Computed values

wurtzite CdSe [P63mc] by DFT-PBEsol => volume 28.3 Å³/atom; vs measured: volume 28.05 Å³/atom (diffraction)
defect chalcopyrite CdAl2S4 [I-4] by DFT-PBEsol (remark: doubtful) => mean distance to the nearest neighbour 2.299 Å, lattice constant c 10.14 Å; vs measured: a = 5.564, c = 10.32 Å (diffraction)
Ca3GeAs [#221] by DFT-PBEsol => density of states within about 0.2 eV of the Fermi level 0.921 states/eV per atom, shear modulus (Hill average) 20.16 GPa, Young's modulus (Hill average) 50.70 GPa, elastic constant C11 85.95 GPa, elastic constant C12 9.31 GPa, elastic constant C44 12.72 GPa
CuPt7 [#225] by DFT-r2SCAN => volume 14.9 Å³/atom; vs measured: volume 14.77 Å³/atom (diffraction)
CuNa2KO2 [#107] by GW (G₀W₀@PBE) => theoretical band gap 3.40 eV
LuYO3 [P3m1] by DFT-PBEsol => density 8.023 g/cm³, mean distance to the nearest neighbour 2.233 Å, lattice constant a 3.601 Å, lattice constant c 5.748 Å, mean distance from the Lu site to its 7 nearest neighbours 2.329 Å
rocksalt magnesium sulphide, external pressure of 15 GPa by DFT-PBEsol (remark: without LO-TO splitting) => highest zone-center phonon frequency 343 cm-1; vs measured: MgS (Fm-3m) at ambient pressure: highest zone-centre phonon 240 cm⁻¹ (infrared spectroscopy)
chalcopyrite-type LiPN2, uniaxially strained by +2% along [100], zero transverse strain by DFT-PBE => mean electron effective mass 0.46 m_e